First-principles data

Formula  Symmetry  Case  Method  Remark  Result  lab value
Sc2AsTe  P63/mmc  (11-20) surface plane, 9.8 Å film  r²SCAN  -  ⟨dNN⟩ 2.693 Å; extent of the slab's atomic coordinates along the surface normal 8.505 Å; minimum nearest-neighbour distance 2.588 Å  -
Ba5Ca  P-62m  (10-10) surface plane, 19.1 Å film  PBEsol  doubtful: the cells may differ in a second way, such as a distortion that only some of them made, so their differences needn't come from the stated change  specific surface energy 0.40 J/m²  -
Hf2CoSn  P21/m  -  optB88-vdW  doubtful: it includes the strain energy of another functional's geometry  formation energy -0.34 eV atom⁻¹  -
HfZr11Al12  Imm2  -  r2SCAN+SOC  -  density of states N(E) averaged over approximately EF ± 0.4 eV 0.702 states/eV per atom  -
Pt2PdZn4  I4/mmm  -  HSE06  -  density of states N(E) averaged over approximately EF ± 0.4 eV 0.209 states/eV per atom  -
V2Pt9Au  P4/mmm  -  PBEsol  -  cell parameter a 3.891 Å; lattice parameter c 11.72 Å  -
ZnS  Cm  Se on the Zn site (site 2 of 5), 1 in 15  r²SCAN  -  substitutional energy 3.98 eV  -
TiMoTaC3  C2/m  (010) surface plane, 13.9 Å film  MS-PBEl  doubtful: it includes the strain energy of another functional's geometry  specific surface energy 3.32 J/m²  -
InGa2N2As  P3m1  Pb on the In site (site 2 of 2), 1 in 8  PET-OMat-S (machine-learned potential)  -  substitutional energy 1.80 eV  -
Fe4CoSi  -  (101) film, about 11 Å thick (on the ordered crystal's own axes), with Ni for the outermost Fe  HSE06  -  calculated VBM–CBM gap 0.00 eV  -
Nb2CrIr9  P4/mmm  neutral vacant Nb site, 48-atom cell, from the pure elements  PBEsol  -  formation enthalpy 4.28 eV  -
ScCuIn  P-62m  (10-10) surface plane, 12.7 Å film  r²SCAN  -  calculated VBM–CBM gap 0.00 eV  -
PrRh2Si2  I4/mmm  -  PBEsol+U  -  density of states N(E) averaged over approximately EF ± 0.2 eV 0.464 states/eV per atom; electron spin polarization in an energy window around EF -1.29 %; maximum site-projected spin moment 1.925 Bohr magnetons  ordered moment = 2.99 μB (polycrystal, for Pr, neutron diffraction)
Ga2PSb  I-42d  (110) surface plane, 16.3 Å film  HISS  -  ionization energy 5.52 eV  -
In6P2As3Sb  P3m1  neutral Sb on the In site (site 3 of 6), 36-atom cell  BEEF-vdW  -  density of states N(E) averaged over approximately EF ± 0.4 eV 0.463 states/eV per atom  -
Na2Nb2Se3S  P3m1  neutral S self-interstitial, 32-atom cell, from the pure elements  r2SCAN+D3(BJ)-ATM  -  formation enthalpy 1.82 eV  -